DFT results

InGaAlAs$_3$ (P3m1), (11-20) face, film 4.1 angstroms in thickness by r²SCAN -> calculated smallest direct gap 2.200 eV
Pb3Sn2STe4 (R3m), (11-20) surface, 6.7 Å film by HSE06 -> calculated smallest direct gap 0.838 eV
InAl2Sb3 (C2), (100) surface, 20.0 Å film by PBEsol -> calculated smallest direct gap 0.641 eV
ordered Cd$_{0.2}$Zn$_{0.8}$S$_{0.4}$Te$_{0.6}$ (Cm), (010) face, film 6.2 angstroms in thickness by HSE06 -> calculated smallest direct gap 2.778 eV
ordered CdSn$_{0.5}$Si$_{0.5}$P$_2$ (I-4), (100) face, film 8.6 angstroms in thickness by HSE06 -> calculated smallest direct gap 1.546 eV
MgCdZnSe$_3$ (Imm2), (010) face, film 6.2 angstroms in thickness by HISS -> calculated smallest direct gap 3.128 eV
Ba2SrS3, (100) film, about 11 Å thick ({110} on the underlying cubic axes), with Ra for the outermost Ba by HSE06 -> calculated smallest direct gap 2.628 eV
BaPdO3 (C2/m), (110) surface, 9.7 Å film by HISS+SOC -> calculated smallest direct gap 4.238 eV
Pt$_3$NiO$_8$ (R-3m), isolated sheet, thickness 1 layer by rVV10 -> calculated smallest direct gap 0.901 eV
HgSbP (P3m1), (11-20) face, film 3.8 angstroms in thickness by HSE06 -> calculated smallest direct gap 1.276 eV
CsLiCu2Br4 (I222), (100) surface, 9.8 Å film by LDA -> calculated smallest direct gap 2.499 eV
ordered MoS$_{0.5}$Te$_{1.5}$ (C2/m), isolated sheet, 3L by rVV10 -> calculated smallest direct gap 0.907 eV
Ga3Al2P4Sb (Imm2), (010) surface, 7.9 Å film by r²SCAN -> calculated smallest direct gap 1.131 eV
Ba$_5$Sb$_4$ (Cmce) by HSE06 -> calculated smallest direct gap 1.179 eV
HfTe5 (Cm) by N12-SX -> calculated smallest direct gap 0.851 eV; vs observed: HfTe5 (Cmcm): band gap = 0.02 eV (single crystal, Arrhenius fit of resistance)
Y2CF2 (P-3m1), (11-20) surface, 7.3 Å film by HSE03+SOC -> calculated smallest direct gap 1.712 eV